TlMnF5 (Pnma, orthorhombic) | PBE+U | length of lattice vector a: 6.846 angstrom | b: 8.343 angstrom | cell parameter along the c axis: 7.993 angstrom
Mn2CaSb2 (P-3m1, trigonal) | PBEsol | length of lattice vector a: 4.355 angstrom | cell parameter along the c axis: 7.368 angstrom | crystallographic density Dx: 5.398 g cm⁻³ | average nearest-neighbor distance: 2.706 angstrom | minimum first-shell distance around Sb: 2.594 angstrom | distance from Sb to its farthest first-shell neighbor: 2.695 angstrom [observed: a = 4.52, c = 7.456 Å (single crystal, 120 K, single-crystal XRD)]
Sc2BeP2S (P-6m2, hexagonal) | r2SCAN | length of lattice vector a: 3.862 angstrom | cell parameter along the c axis: 9.912 angstrom | crystallographic density Dx: 2.503 g cm⁻³ | average nearest-neighbor distance: 2.310 angstrom | minimum first-shell distance around Sc: 2.560 angstrom | distance from Sc to its farthest first-shell neighbor: 2.818 angstrom
AlIn5Sb6 (Cm, monoclinic), +0.75% uniaxial strain along [010] | PBE | length of lattice vector a: 24.05 angstrom | b: 4.686 angstrom | cell parameter along the c axis: 8.003 angstrom | crystallographic density Dx: 5.187 g cm⁻³ | average nearest-neighbor distance: 2.815 angstrom | minimum first-shell distance around Sb: 2.718 angstrom
Ti2HfSr3O9 (P4/mmm, tetragonal), +1.6% biaxial strain in the (110) plane | r2SCAN | length of lattice vector a: 4.006 angstrom | cell parameter along the c axis: 12.08 angstrom | crystallographic density Dx: 5.834 g cm⁻³ | average nearest-neighbor distance: 2.144 angstrom | minimum first-shell distance around Ti: 1.953 angstrom | distance from Ti to its farthest first-shell neighbor: 2.003 angstrom
In6PAs5 (P3m1, trigonal), -1.2% biaxial strain in the (0001) plane | r2SCAN | length of lattice vector a: 4.244 angstrom | cell parameter along the c axis: 21.18 angstrom | crystallographic density Dx: 5.499 g cm⁻³ | average nearest-neighbor distance: 2.606 angstrom | minimum first-shell distance around P: 2.560 angstrom | distance from P to its farthest first-shell neighbor: 2.583 angstrom
Ni9GdSi2 (I41/amd, tetragonal) | PBE+U | length of lattice vector a: 9.775 angstrom | cell parameter along the c axis: 6.170 angstrom
HfTi2VO8 (Cmmm), +1.6% biaxial strain in the (010) plane | LDA | length of lattice vector a: 6.587 angstrom | b: 6.469 angstrom | cell parameter along the c axis: 6.026 angstrom | crystallographic density Dx: 5.860 g cm⁻³ | average nearest-neighbor distance: 1.942 angstrom | minimum first-shell distance around V: 1.910 angstrom
Ni5TbSb (R-3m, rhombohedral) | PBE | length of lattice vector a: 4.882 angstrom | cell parameter along the c axis: 29.08 angstrom
Pb3Se2Te (I4/mmm, tetragonal) | PBEsol | length of lattice vector a: 4.408 angstrom | cell parameter along the c axis: 18.64 angstrom | crystallographic density Dx: 8.321 g cm⁻³ | average nearest-neighbor distance: 3.051 angstrom
SrFe2B2O6 (I4/mcm) | PBE+U | length of lattice vector a: 9.329 angstrom | cell parameter along the c axis: 6.812 angstrom
ScGa2AlO6 (R3) | PBEsol | length of lattice vector a: 5.042 angstrom | cell parameter along the c axis: 13.41 angstrom | crystallographic density Dx: 5.187 g cm⁻³ | average nearest-neighbor distance: 1.924 angstrom
Ru4YLaP4 (C2/m, monoclinic) | PBE | length of lattice vector a: 10.71 angstrom | b: 4.072 angstrom | cell parameter along the c axis: 8.147 angstrom | crystallographic density Dx: 7.643 g cm⁻³ | average nearest-neighbor distance: 2.500 angstrom | conventional unit cell angle β: 112.4 deg
AlGa2GdO6 (R3, rhombohedral) | PBEsol | length of lattice vector a: 5.142 angstrom | cell parameter along the c axis: 13.55 angstrom | crystallographic density Dx: 6.739 g cm⁻³ | average nearest-neighbor distance: 1.946 angstrom | minimum first-shell distance around Gd: 2.201 angstrom | distance from Gd to its farthest first-shell neighbor: 2.475 angstrom
Pt3TeSe5 (Cm), -0.8% biaxial strain in the (010) plane | PBE+D3(BJ) | length of lattice vector a: 11.68 angstrom | b: 3.842 angstrom | cell parameter along the c axis: 8.136 angstrom | crystallographic density Dx: 10.09 g cm⁻³ | average nearest-neighbor distance: 2.538 angstrom | minimum first-shell distance around Te: 2.636 angstrom
Ni4GeSi3 (R3) | PBE | length of lattice vector a: 6.436 angstrom | cell parameter along the c axis: 8.015 angstrom | crystallographic density Dx: 6.787 g cm⁻³ | average nearest-neighbor distance: 2.385 angstrom
RbInZr2O6 (I-42m), at 4 GPa | PBE | length of lattice vector a: 5.683 angstrom | cell parameter along the c axis: 8.290 angstrom | crystallographic density Dx: 5.939 g cm⁻³ | average nearest-neighbor distance: 2.185 angstrom
Sn3WO8 (Pmmm, orthorhombic), +0.5% biaxial strain in the (100) plane | PBEsol | length of lattice vector a: 3.161 angstrom | b: 6.789 angstrom | cell parameter along the c axis: 6.890 angstrom | crystallographic density Dx: 7.503 g cm⁻³ | average nearest-neighbor distance: 2.037 angstrom | minimum first-shell distance around W: 1.941 angstrom
TiSi (Cmmm), +2.25% biaxial strain in the (001) plane | PBEsol | length of lattice vector a: 3.713 angstrom | b: 4.198 angstrom | cell parameter along the c axis: 3.720 angstrom | crystallographic density Dx: 4.350 g cm⁻³ | average nearest-neighbor distance: 2.628 angstrom | minimum first-shell distance around Ti: 2.628 angstrom [observed: unstrained TiSi (Pnma): density = 4.21 g/cm³ (X-ray)]
Pt5InPb (P4/mmm) | PBE | length of lattice vector a: 4.020 angstrom | cell parameter along the c axis: 8.057 angstrom | crystallographic density Dx: 16.55 g cm⁻³ | average nearest-neighbor distance: 2.840 angstrom
Ni3PtGe2Si2 (Pm, monoclinic), at 3 GPa | PBE | length of lattice vector a: 5.358 angstrom | b: 3.476 angstrom | cell parameter along the c axis: 5.815 angstrom | crystallographic density Dx: 8.780 g cm⁻³ | average nearest-neighbor distance: 2.342 angstrom | minimum first-shell distance around Pt: 2.365 angstrom
AlGaIn2S6 (P-6m2, hexagonal), at 2 GPa | PBE | length of lattice vector a: 3.963 angstrom | cell parameter along the c axis: 15.37 angstrom | crystallographic density Dx: 4.120 g cm⁻³ | average nearest-neighbor distance: 2.439 angstrom | minimum first-shell distance around Ga: 2.288 angstrom | distance from Ga to its farthest first-shell neighbor: 2.515 angstrom
AgKBrI (R3m, rhombohedral) | PBE | length of lattice vector a: 4.596 angstrom | cell parameter along the c axis: 22.11 angstrom | crystallographic density Dx: 4.356 g cm⁻³ | average nearest-neighbor distance: 3.096 angstrom | minimum first-shell distance around I: 2.997 angstrom | distance from I to its farthest first-shell neighbor: 2.997 angstrom
manganese aluminum boride MAB phase | PBEsol | length of lattice vector a: 2.871 angstrom | b: 11.00 angstrom | cell parameter along the c axis: 2.797 angstrom | crystallographic density Dx: 5.958 g cm⁻³ | average nearest-neighbor distance: 1.992 angstrom [observed: a = 2.919, b = 11.06, c = 2.901 Å (orthorhombic Fe2AlB2-type MAB phase, ceramic, XRD Rietveld refinement, on the paper's own axes)]